optB88-vdW gives η-AuSn4 [Ccce] an a of 6.582 Å, a lattice parameter b of 12.089 Å and a unit cell dimension c of 6.629 Å. In experiments on AuSn4 (Ccce), a = 6.547, b = 11.757, c = 6.496 Å (X-ray diffraction, on the paper's own axes).
vdW-DF2 predicts that spinel CdFe2O4 [Fd-3m] has an a of 8.933 Å. When it is measured, a = 8.69 Å (cF56).
PBE, Reuss's bound, as under hydrostatic pressure predicts that hexagonal La2O3 [P-3m1] has a bulk elastic modulus of 109 GPa. Experimentally, La2O3 (P-3m1) has a bulk modulus of 113 GPa (powder, high-pressure equation of state).
PET-OMAD, Reuss's bound at 300 K, on a structure that the potential relaxed and DFT didn't gives hcp Mg [P63/mmc] a bulk elastic modulus of 32 GPa. In the lab, it shows a bulk modulus of 35 GPa (hcp, 298 K).
optB86b-vdW predicts that ottemannite Sn2S3 has a mean atomic volume of 23.5 Å3/atom. As measured, it has a volume of 23.34 Å³/atom (diffraction).
PBE0 predicts that Cs2 Hg1 Se8 Sn3 [P212121, no. 19] has an enthalpy of formation of -0.71 eV atom⁻¹.
optB86b-vdW gives rock salt TiN a TO(Γ) frequency of 528 cm^-1.
r²SCAN0 predicts that spinel ZnCr2Se4 has a mean atomic volume of 20.8 Å3/atom.
PBE0 predicts that Pb3 Zr5 [P63/mcm, no. 193] has a mean atomic volume of 23.3 Å3/atom. When it is measured, the volume is 23.04 Å³/atom (diffraction).
vdW-DF2 gives Ca2 Cu1 O3 [Immm, no. 71] a longitudinal sound velocity of 6.73 km/s, a speed of sound (shear) of 3.76 km/s and a T_Debye of 511 K. In experiments on Ca2 Cu1 O3 (Immm), the Debye temperature is 521 K (single crystal, calorimetric, heat capacity).
HSEsol predicts that Mo2 S3 [P21/m, no. 11] has an enthalpy of formation of -0.84 eV atom⁻¹. Experiment gives Mo2 S3 (P21/m) a formation enthalpy of -406.7 kJ/mol (monoclinic, 298 K).
optB88-vdW gives wolframite-type MgWO4 [P2/c] a mean atomic volume of 11.1 Å3/atom. In experiments on it, the volume is 10.98 Å³/atom (diffraction).